[PET-OMAD-S (machine-learned potential)] δ′-NbN (space group P63/mmc): arithmetic mean of the Voigt and Reuss shear moduli = 191.7 GPa, Young's modulus E in the Hill approximation = 475.1 GPa, second-order elastic constant C11 = 500.1 GPa, second-order elastic constant C12 = 187.1 GPa, second-order elastic constant C13 = 162.2 GPa, second-order elastic constant C33 = 736.2 GPa [expt.: NbN (hexagonal epsilon-NbN, P63/mmc): shear modulus 200.5 GPa (ceramic, 300 K, ultrasonic interferometry); NbN (hexagonal): Young's modulus 480 GPa]
[PET-OMAD-S (machine-learned potential)] Sn2GePb5 (space group Pmm2): arithmetic mean of the Voigt and Reuss shear moduli = 11.45 GPa, Young's modulus E in the Hill approximation = 30.87 GPa
[SevenNet-0 (machine-learned potential)] Nb-W compound NbW3 (space group Cmmm): arithmetic mean of the Voigt and Reuss shear moduli = 24.01 GPa, Young's modulus E in the Hill approximation = 69.79 GPa
[MACE-MPA-0 (machine-learned potential)] barium silver gold antimonide Ba2AgAuSb2 (space group P-6m2): arithmetic mean of the Voigt and Reuss shear moduli = 25.00 GPa, Young's modulus E in the Hill approximation = 61.93 GPa, second-order elastic constant C11 = 84.69 GPa, second-order elastic constant C12 = 28.22 GPa, second-order elastic constant C13 = 22.35 GPa, second-order elastic constant C33 = 51.70 GPa
[PET-MAD-S 1.6 (machine-learned potential)] tantalum niobium nitride Ta5NbN6 (space group Cm): arithmetic mean of the Voigt and Reuss shear moduli = 169.6 GPa, Young's modulus E in the Hill approximation = 421.7 GPa, Poisson's ratio (Voigt–Reuss–Hill average) = 0.243, longitudinal sound velocity v_l (polycrystalline) = 6.189 km s⁻¹, transverse sound velocity v_t of the polycrystalline aggregate = 3.607 km s⁻¹, Debye temperature (elastic) = 528.0 K
[MACE-MPA-0 (machine-learned potential)] HfMoCN (space group P-6): arithmetic mean of the Voigt and Reuss shear moduli = 59.60 GPa, Young's modulus E in the Hill approximation = 165.2 GPa, second-order elastic constant C11 = 308.6 GPa, second-order elastic constant C12 = 243.7 GPa, second-order elastic constant C13 = 154.6 GPa, second-order elastic constant C33 = 444.8 GPa
[EAM (force field)] alpha-titanium: arithmetic mean of the Voigt and Reuss shear moduli = 48.89 GPa, Young's modulus E in the Hill approximation = 128.0 GPa, second-order elastic constant C11 = 169.1 GPa, second-order elastic constant C12 = 83.07 GPa, second-order elastic constant C13 = 76.79 GPa, second-order elastic constant C33 = 192.4 GPa [expt.: shear modulus 45 GPa, Young's modulus 116 GPa (hcp), C11 160 GPa (α (hcp), single crystal, 298 K), C12 92 GPa (hcp, single crystal, 298 K), C13 68 GPa (hcp, single crystal, 73 K), C33 180.7 GPa (α, hexagonal close-packed, single crystal, 298 K, adiabatic)]
[PET-OMAD-S+D3(BJ) (machine-learned potential)] Cd3ZnSe4 (space group Pc): arithmetic mean of the Voigt and Reuss shear moduli = 16.09 GPa, Young's modulus E in the Hill approximation = 44.19 GPa, highest phonon frequency at q = 0 for the cell used in the calculation = 220.9 cm^-1, ΔE relative to the P21 configuration = 2.615 meV per atom, Poisson's ratio (Voigt–Reuss–Hill average) = 0.373, longitudinal sound velocity v_l (polycrystalline) = 3.704 km s⁻¹
[MACE-MPA-0 (machine-learned potential)] zinc-blende ZnS (space group F-43m): arithmetic mean of the Voigt and Reuss shear moduli = 31.00 GPa, Young's modulus E in the Hill approximation = 81.16 GPa, energy relative to the P63mc (form 1) phase = -2.06 meV per atom [expt.: shear modulus 32.3 GPa (sphalerite, isotropic polycrystalline average), Young's modulus 75 GPa (zincblende)]
[PBE] thallium lutetium telluride TlLuTe2 (space group R-3m): arithmetic mean of the Voigt and Reuss shear moduli = 19.50 GPa, Young's modulus E in the Hill approximation = 48.57 GPa, second-order elastic constant C11 = 58.24 GPa, second-order elastic constant C12 = 15.86 GPa, second-order elastic constant C13 = 21.18 GPa
[MACE-MPA-0 (machine-learned potential)] Co8GeSi7 (space group Cm): arithmetic mean of the Voigt and Reuss shear moduli = 82.93 GPa, Young's modulus E in the Hill approximation = 215.2 GPa, Poisson's ratio (Voigt–Reuss–Hill average) = 0.297, longitudinal sound velocity v_l (polycrystalline) = 6.654 km s⁻¹, transverse sound velocity v_t of the polycrystalline aggregate = 3.573 km s⁻¹, Debye temperature (elastic) = 521.2 K
[PET-OMAD-S (machine-learned potential)] TaNb3Si2C6 (space group P3m1): arithmetic mean of the Voigt and Reuss shear moduli = 69.13 GPa, Young's modulus E in the Hill approximation = 186.1 GPa, second-order elastic constant C11 = 315.7 GPa, second-order elastic constant C12 = 134.9 GPa, second-order elastic constant C13 = 136.6 GPa, second-order elastic constant C33 = 375.9 GPa
[PET-MAD-S 1.6 (machine-learned potential)] In2AlAsSb2 (space group I-4m2): arithmetic mean of the Voigt and Reuss shear moduli = 22.89 GPa, Young's modulus E in the Hill approximation = 59.40 GPa, second-order elastic constant C11 = 83.31 GPa, second-order elastic constant C12 = 23.33 GPa, second-order elastic constant C13 = 39.51 GPa, second-order elastic constant C33 = 68.51 GPa
[EAM (force field)] Co2Cu (space group I4/mmm): arithmetic mean of the Voigt and Reuss shear moduli = 61.56 GPa, Young's modulus E in the Hill approximation = 163.0 GPa, second-order elastic constant C11 = 266.5 GPa, second-order elastic constant C12 = 66.97 GPa, second-order elastic constant C13 = 130.7 GPa, second-order elastic constant C33 = 195.8 GPa
[PET-OMat-S (machine-learned potential)] W2NbCN2 (space group Cm), Cm order with 67% unlike pairs: arithmetic mean of the Voigt and Reuss shear moduli = 133.5 GPa, Young's modulus E in the Hill approximation = 350.6 GPa, highest phonon frequency at q = 0 for the cell used in the calculation = 738.4 cm^-1, ΔE relative to the Pm configuration = 3.741 meV per atom, Poisson's ratio (Voigt–Reuss–Hill average) = 0.314, longitudinal sound velocity v_l (polycrystalline) = 6.340 km s⁻¹
[CHGNet 0.3.0 (machine-learned potential)] ε-iron monosilicide: arithmetic mean of the Voigt and Reuss shear moduli = 29.95 GPa, Young's modulus E in the Hill approximation = 81.54 GPa, second-order elastic constant C11 = 125.3 GPa, second-order elastic constant C12 = 84.49 GPa, second-order elastic constant C44 = 38.75 GPa, Poisson's ratio (Voigt–Reuss–Hill average) = 0.361 [expt.: shear modulus 116.5 GPa (ultrasonic interferometry with synchrotron X-rays), Young's modulus 312 GPa (polycrystal, 273 K, flexural resonance), C11 346.3 GPa (single crystal, 6.5 K, ultrasonic pulse-echo), C12 113 GPa (single crystal, 300 K), C44 125.2 GPa (single crystal, 300 K)]